Y6Fe2Ga in Immm, #71 | r²SCAN | volume: 25.5 Å³ per atom
HfTiV2Ge2 in I4mm, #107 | r²SCAN | volume: 15.9 Å³ per atom
Ca2Rh2Sb in C2/c, #15 | r²SCAN | volume: 21.9 Å³ per atom
ScSe in P-6m2, #187 | r²SCAN | volume: 20.7 Å³ per atom [observed: ScSe (Fm-3m): volume = 20.09 Å³/atom (diffraction)]
W4BeB3 in Pmm2, #25 | r²SCAN | volume: 10.6 Å³ per atom
YPtZn3 in P21/m, #11 | r²SCAN | volume: 17.4 Å³ per atom
HfRh5Ge in P4/mmm | r²SCAN | volume: 15.2 Å³ per atom
BaGaAl in P-6m2, #187 | r²SCAN | volume: 29.9 Å³ per atom
K8As2O in P-1, #2 | r2SCAN+rVV10 | volume: 37.0 Å³ per atom
MnNi2Au in P4/mmm, #123 | r²SCAN | volume: 13.0 Å³ per atom
Co3Si in Pmmn, #59 | r²SCAN | volume: 10.6 Å³ per atom
Cs2Bi8Se13 in P21/m, #11 | r2SCAN+rVV10 | volume: 31.1 Å³ per atom [observed: volume = 30.72 Å³/atom (diffraction)]
Pd2Ag5Au5 in C2/m, #12 | r²SCAN | volume: 16.9 Å³ per atom
Ba12IrAu6 in R-3, #148 | r²SCAN | volume: 43.0 Å³ per atom
ordered ScIn0.5Al0.5 in Pmmm, #47 | r²SCAN | volume: 20.8 Å³ per atom
HfZr8 in I4/mmm, #139 | r²SCAN | volume: 23.3 Å³ per atom
Ag2AuIn in I-4m2, #119 | r²SCAN | volume: 18.3 Å³ per atom
CuFeSe4 in P2/m, #10 | r²SCAN | volume: 19.5 Å³ per atom
Ni2PuO6 in Pnnm | r2SCAN+U | volume: 11.3 Å³ per atom
CdAlRhO4 in P4122 | r²SCAN | volume: 11.2 Å³ per atom
BaSr6Ca6 in P6/mmm, #191 | r²SCAN | volume: 53.4 Å³ per atom
Nb3Mn2Al3 in Immm, #71 | r²SCAN | volume: 15.9 Å³ per atom
Y4PtAl3 in Pmm2, #25 | r²SCAN | volume: 24.1 Å³ per atom
Ca2BN2Br in R-3m, #166 | r²SCAN | volume: 18.5 Å³ per atom
Au6In2Sn in C2/m | r²SCAN | volume: 20.0 Å³ per atom
Ca4PdPt2 in R-3m, #166 | r²SCAN | volume: 23.9 Å³ per atom
Cs2KAcCl6 in P21/c, #14 | r2SCAN+rVV10 | volume: 37.0 Å³ per atom
Y2CoIr3Ge4 in P-4m2 | r²SCAN | volume: 17.4 Å³ per atom
K2Co(SO4)2·6H2O in P21/c, #14 | r2SCAN+U | volume: 10.5 Å³ per atom [observed: volume = 10.61 Å³/atom (diffraction)]
Ba2CoMoO6 in Fm-3m | r2SCAN+U | volume: 13.3 Å³ per atom [observed: volume = 13.22 Å³/atom (diffraction)]
La2RuB10 in Pbam, #55 | r²SCAN | volume: 10.9 Å³ per atom
C2H6KNO4S2 in P21/c, #14 | r2SCAN+rVV10 | volume: 11.1 Å³ per atom [observed: volume = 11.51 Å³/atom (diffraction)]